Calculated properties

C16H6S6 (space group C2/c, no. 15), at 0.5 GPa / r2SCAN+D4 / electron effective mass: 2.77 m0
VFe6Ni7 (space group P4/mmm) / DFT-r2SCAN (remark: doubtful: it includes the strain energy of another functional's geometry) / enthalpy of formation: -0.10 eV per atom
Co (cobalt metal) (space group I4/mmm, no. 139) / optB88-vdW / V/N: 10.9 Å^3/atom [lab value: Co (Fm-3m): volume 11.13 Å³/atom (291 K, diffraction)]
Cd2La5Sn (space group I4/mcm, no. 140), -2.4% biaxial strain in the (001) plane / DFT-HSE06 / D(E) averaged from about 0.4 eV below to about 0.4 eV above E_F: 1.034 states/eV per atom / ΔE vs. the undeformed cell: 6.839 meV per atom / mean biaxial stress (tension positive): -1.256 GPa
CsCl-type baria (space group Pm-3m, no. 221) / DFT (LDA) / hole conductivity effective mass (directional harmonic mean): 0.796 m0
Cd2O6Sn3Zn (space group P4mm, no. 99) / DFT-r2SCAN / electron effective mass: 0.35 m0
CaTl2CdF6 (space group P4/mmm), at 3 GPa / RS-DDH / calculated minimum direct band gap: 6.657 eV
SrAgCl6 (space group R-3m) / SevenNet-0 (machine-learned potential) / enthalpy of formation: -1.02 eV per atom
Mg2S2SeZn (space group Cmc2_1, no. 36) / DFT-r2SCAN / electron effective mass: 0.23 m0
LaCuNb2O7Br (space group P4/mmm) / PET-OMat-S (machine-learned potential) / V/N: 15.3 Å^3/atom
CuAl6 (space group C2/m), at 5 GPa / EAM (force field) / V/N: 14.5 Å^3/atom
Cd4PbS5 (space group I4/mmm, no. 139) / DFT-r2SCAN / unit cell dimension a: 3.963 angstrom / cell length c: 27.55 angstrom / calculated density: 6.272 g/cm³ / average distance from each atom to its closest neighbor: 2.696 angstrom
AgGaS2 (space group R-3m) / DFT-HSE06 / electron effective mass: 0.33 m0
As3Ga3InSb (space group P3m1, no. 156) / BEEF-vdW / enthalpy of formation: -0.23 eV per atom
Ag4CoCu3 (space group Pm, no. 6) / PET-OMat-S (machine-learned potential) / enthalpy of formation: 0.19 eV per atom
In2Pu (space group Fd-3m, no. 227) / DFT-r2SCAN / largest local spin magnetic moment μ_spin: 5.541 Bohr magnetons / Poisson's ratio ν_H in the Hill approximation: 0.267 / speed of sound (longitudinal, polycrystalline): 3.193 km s⁻¹ / transverse sound velocity v_t of the polycrystalline aggregate: 1.801 km s⁻¹ / Debye temperature Θ_D from the average sound velocity: 202.2 K